LAK run on LiBaB9O15 (R-3c) finished: unit-cell parameter a = 11.066 Å, c-axis length = 16.954 Å [experimental value: a = 10.964, c = 17.033 Å (293 K, diffraction)]
revPBE run on B1 manganese monoxide finished: mean atomic volume = 11.2 Å^3/atom [experimental value: volume = 10.98 Å³/atom (diffraction)]
vdW-DF2 run on Tl4Nb2S11 (P-1) finished: unit-cell parameter a = 8.278 Å, lattice constant b = 9.218 Å, c-axis length = 13.881 Å, unit-cell parameter α = 71.25 °, β = 89.12 °, interaxial angle gamma = 86.01 °
r2SCAN run on C15 RbBi2 finished: longitudinal velocity of sound = 2.47 km/s, shear sound velocity = 1.16 km/s, Debye temperature (ΘD) = 117 K [experimental value: Debye temperature = 127 K (single crystal, calorimetric, low-temperature specific heat)]
r2SCAN+D3 run on GdAlO3 perovskite (Pnma) finished: mean atomic volume = 10.2 Å^3/atom [experimental value: volume = 10.38 Å³/atom (295 K, diffraction)]
r2SCAN run on body-centered tetragonal indium finished: C33 = 45.5 GPa, C44 = 1.8 GPa, C66 = 8.5 GPa [experimental value: C33 = 45.15 GPa (tetragonal, single crystal, 300 K, adiabatic), C44 = 6.6 GPa (tetragonal), C66 = 12.2 GPa (single crystal, 293 K)]
r2SCAN run on tetragonal bismuthyl chloride (remark: the highest polar mode's) finished: zone-center transverse-optic mode frequency ωTO = 487 cm^-1
HSEsol run on GGG (gadolinium gallium garnet) finished: incompressibility = 183 GPa [experimental value: bulk modulus = 173.02 GPa (garnet, single crystal, 293 K, Hill average of single-crystal constants, adiabatic, ultrasonic pulse)]
r2SCAN run on Pb2O3 (lead sesquioxide) (P2_1/c) finished: unit-cell parameter a = 7.601 Å, lattice constant b = 5.673 Å, c-axis length = 7.879 Å, β = 113.02 °
HSEsol run on Pb4FeSb6S14 (P2_1/c) finished: spin magnetic moment μS on the iron atom = 3.45 Bohr magnetons
r2SCAN+rVV10 run on alpha-WB (I41/amd) finished: incompressibility = 367 GPa [experimental value: bulk modulus = 381 GPa (powder, radial X-ray diffraction in a diamond anvil cell to 36 GPa)]
PBE0 run on Sm2Ti2O5S2 (I4/mmm), r2SCAN-optimized structure (remark: 4f levels left out) finished: calculated direct gap Eg^dir = 2.68 eV [experimental value: band gap = 2.0 eV (approximate value)]
AM05 run on PbAlO(BO3) (Pnma) finished: incompressibility = 74 GPa
HSEsol run on KCu4AsS4 (P21) finished: enthalpy of formation = -0.51 eV per atom
optB88-vdW run on stibnite antimony(III) sulfide finished: mean atomic volume = 25.1 Å^3/atom [experimental value: volume = 24.16 Å³/atom (diffraction)]
PBE+D3 run on cubic rubidium tetrahydroborate (F-43m) finished: mean atomic volume = 13.6 Å^3/atom